First-principles data

crystal & symmetry & functional & calculated bandgap energy [eV] & experiment \\
\hline
Sr2O(CN2) & No. 15 & HSE06 & 4.4 & - \\
Sr2NiRh & No. 11 & r2SCAN & 0.0 & - \\
ZrIrBi & No. 216 & r2SCAN & 0.6 & - \\
GaAsSe3 & No. 36 & G0W0 with spin-orbit coupling & 0.8 & - \\
SbO2(OH) & No. 14 & HSE06 & 3.7 & - \\
KCuHfS3 & No. 63 & HSE06 & 1.6 & optical gap = 1.7 eV (roughly, at an unstated temperature, by diffuse reflectance, on a powder) \\
AgCuCdSiTe4 & No. 82 & HSE06 & 1.2 & - \\
MgMnTe2 & No. 115 & HSE06 & 3.3 & - \\
chalcopyrite MgSnP2 & - & DD-r²SCANH with spin-orbit coupling & 2.4 & - \\
SrPb2SnTe4 & No. 166 & HSEsol & 1.1 & - \\
TiMoN2 & No. 62 & r2SCAN & 0.0 & - \\
ZnC5PO3NH6Cl2 & P21/c & G0W0 with spin-orbit coupling & 6.4 & - \\